First-principles data

1. In2 N3 Sc1 (space group P-3m1): SOGGA lowest zone-center optical phonon frequency (negative if imaginary) 108.8 1/cm
2. Cs1 La2 O4 Rb1 (space group P-6m2), -1.5% biaxial strain in the (0001) plane: r²SCAN+D3(BJ) computed direct band gap 3.578 eV
3. Ca1 Ni4 O2 S6 (space group R-3m): HSE06 (remark: doubtful: the cell and its end members may not have kept one structure) enthalpy of mixing ΔH_mix from the R-3m end members CaNi4O8 and CaNi4S8 113.2 meV atom⁻¹
4. ZrS2 (space group Fd-3m): r2SCAN bulk modulus K 44 GPa; vs expt.: ZrS2 (P-3m1): bulk modulus = 32.7 GPa (powder, synchrotron XRD without pressure medium)
5. F1 Na3 Te1 (space group Pm-3m), at 6 GPa: r²SCAN+D4 (remark: without LO-TO splitting) highest phonon wavenumber at q = 0 (without LO–TO splitting) 340 1/cm
6. K1 Na2 Rb1 S2 (space group P4mm): HSE06 computed bandgap energy 3.39 eV
7. Mg1 Mo1 O4 (space group Cmcm): PET-OMAD-S (machine-learned potential) lowest zone-center optical phonon frequency (negative if imaginary) 101.0 1/cm, average κL at room temperature 7.666 W/(m K), average κL at room temperature (isotopically pure) 7.854 W/(m K)
8. Ge2 Sn3 (space group R3m): AM05 (remark: doubtful: it includes the strain energy of another functional's geometry) E_form 0.04 eV/atom
9. Si2 Ta1 (space group Cmcm): vdW-DF-cx E_form -0.31 eV/atom; vs expt.: Si2 Ta1 (P6222): formation enthalpy = -28 kcal/mol (approximate value)
10. Ag1 As1 Na2 O4 (space group I-4): r2SCAN (remark: without LO-TO splitting) highest phonon wavenumber at q = 0 (without LO–TO splitting) 783 1/cm
11. Ge1 Pt2 Si1 Ti2 (space group R3m), -2.25% uniaxial strain along [0001], other dimensions held: r2SCAN ⟨dNN⟩ 2.506 Å, distance from silicon to the closest atom in its first coordination shell 2.483 Å, distance from silicon to the furthest atom in its first coordination sphere 2.535 Å
12. Ag3TiF7 (space group R3m), -2% uniaxial strain along [11-20]: r2SCAN lowest zone-center optical phonon frequency (negative if imaginary) 62.76 1/cm, mean clamped-ion dielectric constant 3.454, mean long-wavelength refractive index 1.859
13. As1 P1 Rh2 Ti2 (space group P-4m2): PBEsol volume 15.9 A^3/atom
14. Mo8 Nb1 W1 (space group P-1), on the lattice of Mo8CrW: rev-vdW-DF2 density of states within about 0.2 eV of the Fermi energy 0.539 states/eV per atom
15. Al2 As2 In1 Sb1 (space group Cm): PBEsol E_form -0.26 eV/atom
16. β-MoB, +1.2% biaxial strain in the (100) plane: PBEsol (remark: without LO-TO splitting) highest phonon wavenumber at q = 0 (without LO–TO splitting) 675 1/cm
17. Ca1 La1 S2 (space group R-3m): r2SCAN density ρ 4.155 g/cm^3, ⟨dNN⟩ 2.873 Å, a-axis length 4.074 Å, lattice parameter c 20.28 Å, average nearest-neighbor distance at the 6-coordinate La site 2.945 Å
18. As1 Ga1 In1 Sb1 (space group Pmc21): PET-OMat-S (machine-learned potential) E_form -0.16 eV/atom
19. S4 Si1 Sn1 (space group I-4): LDA bulk modulus K 24 GPa
20. Ca3Ga3Si2TaO14 (space group P321): r2SCAN a-axis length 8.105 Å, lattice parameter c 4.978 Å, density ρ 4.635 g/cm^3, ⟨dNN⟩ 1.818 Å; vs expt.: a = 8.107, c = 4.982 Å (single crystal, single-crystal X-ray diffraction), density = 4.63 g/cm³ (langasite type, single crystal, 298 K)
21. Al8 Ba1 Sc3 (space group P3m1): HSE06 (remark: doubtful: it includes the strain energy of another functional's geometry) E_form -0.35 eV/atom
22. C2 Nb4 S1 Se1 Te2 (space group Cm), +1.5% biaxial strain in the (100) plane: r2SCAN density of states within about 0.2 eV of the Fermi energy 0.180 states/eV per atom
23. Mg1 S4 Se1 Zn4 (space group R3m): r2SCAN computed direct band gap 2.229 eV
24. Mo5 Ta1 Ti2 (space group I4/mmm): LDA density of states within about 0.2 eV of the Fermi energy 1.068 states/eV per atom
25. Ba1 Ca1 S2 (space group R-3m), +1.6% biaxial strain in the (0001) plane, other dimensions held: LAK strain energy per atom 5.222 meV atom⁻¹, half-trace of the in-plane stress tensor (compression negative) 1.820 GPa
26. NaCuS (space group P4/nmm): r2SCAN volume 16.5 A^3/atom
27. In1 O3 Sb1 (space group R3m): PET-OMat-S (machine-learned potential) lowest zone-center optical phonon frequency (negative if imaginary) 128.8 1/cm
28. K6 O1 Po2 (space group P-3m1): r²SCAN+D3(BJ)-ATM volume 33.5 A^3/atom
29. Ag2S (space group Cmcm): PET-MAD-S 1.6 (machine-learned potential) volume 20.3 A^3/atom; vs expt.: Ag2S (P21/c): volume = 18.90 Å³/atom (diffraction)
30. Cr1 Mn2 Pd1 (space group Fm-3m): PBEsol+SOC net magnetization 2.45 μB/atom
31. Al1 As1 Ga3 P2 Sb1 (space group Pmm2): r2SCAN computed bandgap energy 0.87 eV
32. Cd1 Zr2 (space group P63/mmc): HSE06 computed bandgap energy 0.00 eV